Simulation summary

* TaTi (space group Cmmm, orthorhombic): PET-OMat-S (machine-learned potential) mean atomic volume 18 A^3/atom
* BiGa (space group P4/nmm, tetragonal): LDA mean atomic volume 26 A^3/atom
* InScO3 (space group C2/m): GGA-PBEsol mean atomic volume 13 A^3/atom
* thortveitite-type Sc$_2$Ge$_2$O$_7$: GGA-PBE mean atomic volume 13 A^3/atom
* Sn6Ge3PbSi2 (space group C2): GFN1-xTB (tight binding) mean atomic volume 29 A^3/atom
* GaPO$_4$ (space group I$\bar{4}$, tetragonal): SevenNet-0+D3(BJ) (machine-learned potential) mean atomic volume 15 A^3/atom; vs measured: GaPO4 (P3121): volume = 12.74 Å³/atom (293 K, diffraction)
* Ni$_2$Co$_3$Si$_{10}$ (space group Immm, orthorhombic): GFN1-xTB (tight binding) mean atomic volume 14 A^3/atom
* Pb$_2$TaSiGe$_4$ (space group P$\bar{4}$2m, tetragonal): PET-OMat-S (machine-learned potential) mean atomic volume 28 A^3/atom
* ZnPbTe$_2$ (space group P6$_3$mc, hexagonal): PET-OMat-S+D3(BJ) (machine-learned potential) mean atomic volume 34 A^3/atom
* ordered Sn$_{0.5}$Ge$_{0.5}$Se (space group Pmc2$_1$, orthorhombic): rev-vdW-DF2 mean atomic volume 25 A^3/atom
* ordered Si$_{0.5}$Ge$_{0.25}$Sn$_{0.25}$ (space group P3m1, trigonal): MACE-MPA-0 (machine-learned potential) mean atomic volume 25 A^3/atom
* zinc-blende CdS: PET-OMat-S+D3(BJ) (machine-learned potential) mean atomic volume 25 A^3/atom; vs measured: volume = 24.81 Å³/atom (diffraction)
* Mg3CdHg2Zn2Te8 (space group C2): PET-OMat-S+D3(BJ) (machine-learned potential) mean atomic volume 32 A^3/atom
* B2 TiRu (space group Pm$\bar{3}$m, cubic): PET-OMAD-S (machine-learned potential) mean atomic volume 14 A^3/atom; vs measured: volume = 14.42 Å³/atom (diffraction)
* Mo$_3$Nb$_2$HfN$_6$ (space group P$\bar{6}$2m, hexagonal): GGA-PBEsol mean atomic volume 10 A^3/atom
* ordered BiIn$_{0.5}$Ga$_{0.5}$O$_3$ (space group R3, rhombohedral): SevenNet-0 (machine-learned potential) mean atomic volume 14 A^3/atom
* tetragonal Fe$_2$BaAs$_2$: GGA-PBE (remark: doubtful) mean atomic volume 20 A^3/atom; vs measured: volume = 20.43 Å³/atom (293 K, diffraction)
* Cd2AsPSe6 (space group R3): r²SCAN+D3(BJ) mean atomic volume 25 A^3/atom
* AgYSi (space group P$\bar{6}$2m, hexagonal): PET-MAD-S 1.6 (machine-learned potential) mean atomic volume 20 A^3/atom
* rosiaite-type SrSb$_2$O$_6$: PET-OMat-S (machine-learned potential) mean atomic volume 15 A^3/atom; vs measured: volume = 14.35 Å³/atom (294 K, diffraction)
* PdPBr (space group P212121): GGA-PBE mean atomic volume 22 A^3/atom
* PtRh (space group R$\bar{3}$m, rhombohedral): PET-MAD-S 1.6 (machine-learned potential) mean atomic volume 15 A^3/atom
* InAu$_3$AgY (space group R3m, rhombohedral): PET-OMat-S (machine-learned potential) mean atomic volume 21 A^3/atom
* monoclinic NbInO$_4$: GGA-PBE mean atomic volume 12 A^3/atom; vs measured: volume = 11.96 Å³/atom (diffraction)
* ordered Mg$_{0.25}$Cd$_{0.75}$S$_{0.5}$Te$_{0.5}$ (space group R3m, rhombohedral): GGA-PBEsol mean atomic volume 29 A^3/atom
* ordered NbAs$_{0.5}$P$_{0.5}$ (space group Pc, monoclinic): GGA-PBEsol mean atomic volume 16 A^3/atom
* Ga4TeS3Se2 (space group P1): MACE-MPA-0 (machine-learned potential) mean atomic volume 26 A^3/atom
* ordered AlSb$_{0.25}$As$_{0.5}$P$_{0.25}$ (space group P$\bar{4}$2m, tetragonal): GGA-PBEsol mean atomic volume 24 A^3/atom
* GaAl$_2$Se$_2$S (space group Cm, monoclinic): PET-OMat-S+D3(BJ) (machine-learned potential) mean atomic volume 23 A^3/atom
* K3NaTeSeO8 (space group P3m1): r²SCAN mean atomic volume 17 A^3/atom
* In$_4$GaYN$_6$ (space group P$\bar{3}$m1, trigonal): GGA-PBEsol mean atomic volume 12 A^3/atom
* Ba$_3$K (space group P6$_3$/mmc, hexagonal): RPBE mean atomic volume 61 A^3/atom